First-principles data

| Formula | Space group | Case | Method | Remark | Volume per atom [Å³ per atom] | experimental value |
|---|---|---|---|---|---|---|
| Ti₆BSi₂ | P-62m | - | MACE-MPA-0 (machine-learned potential) | - | 15 | volume 14.86 Å³/atom (diffraction) |
| lanthanum nickel silicide (LaNi₂Si₂) | I4/mmm | - | PET-MAD-S 1.6 (machine-learned potential) | - | 16 | - |
| Ge₂BC₂ | I4/mmm | - | SevenNet-l3i5 (machine-learned potential) | - | 11 | - |
| Al₄TeSe₂S | P3m1 | -1.5% biaxial strain in the (0001) plane | DFT-LDA | - | 24 | - |
| RuCuAl2 | P4/mmm | -3% biaxial strain in the (100) plane | r2SCAN meta-GGA | - | 13 | - |
| Ga2Al4PAs5 | P3m1 | - | MACE-MPA-0 (machine-learned potential) | - | 23 | - |
| rock-salt scandium(III) nitride | Fm-3m | - | DFT-LDA | - | 11 | volume 11.46 Å³/atom (diffraction) |
| Hg5S4Se | R3m | - | PET-MAD-S 1.6 (machine-learned potential) | - | 27 | - |
| magnesium zinc oxide (MgZn₂O₃) | P3m1 | at 8 GPa | DFT (PBE) | - | 12 | - |
| strontium ruthenium niobium oxide (Sr₂RuNbO₆) | P4/mmm | -1% uniaxial strain along [110] | MACE-MPA-0 (machine-learned potential) | - | 13 | - |
| hafnium titanium carbide (Hf₄TiC₅) | Immm | +1.6% biaxial strain in the (100) plane | r2SCAN meta-GGA | - | 12 | - |
| Sc4AlInN6 | C2 | - | DFT (PBE) | - | 11 | - |
| rubidium mercury fluoride (RbHgF₃) | Pm-3m | - | AM05 | - | 19 | volume 17.86 Å³/atom (diffraction) |
| TaSiC₂ | P3m1 | - | DFT (PBE) | - | 12 | - |
| elemental selenium | P3₁21 | - | r²SCAN+rVV10 | doubtful: it relaxed to a cell whose proportions differ from the given one's by over 8% | 27 | volume 27.26 Å³/atom (diffraction) |
| Cu3Au-type PtNi₃ | - | at 2 GPa | MEAM (force field) | - | 12 | - |
| WGeSi2O8 | P3 | - | MACE-MPA-0 (machine-learned potential) | - | 18 | - |
| GeSi₅ | C2/m | -2% uniaxial strain along [010] | GFN1-xTB (tight binding) | - | 22 | - |
| copper(II) sulphide | P4₂/mmc | +1.5% uniaxial strain along [110] | r2SCAN meta-GGA | - | 18 | unstrained CuS (P63/mmc): volume 17.01 Å³/atom (diffraction) |
| SnGe₂S₃ | Cm | - | DFT-LDA | - | 21 | - |
| cupric selenide | Fm-3m | - | rSCAN | - | 17 | CuSe (P63/mmc): volume 19.31 Å³/atom (diffraction) |
| cubic GeTe | Fm-3m | - | DFT-LDA | - | 25 | volume 27.27 Å³/atom (diffraction) |
| CdSiNSb | P3m1 | at 1 GPa | DFT (PBE) | - | 21 | - |
| zirconium titanate | P2₁2₁2 | -0.5% biaxial strain in the (010) plane | rigid-ion Morse (force field) | - | 11 | - |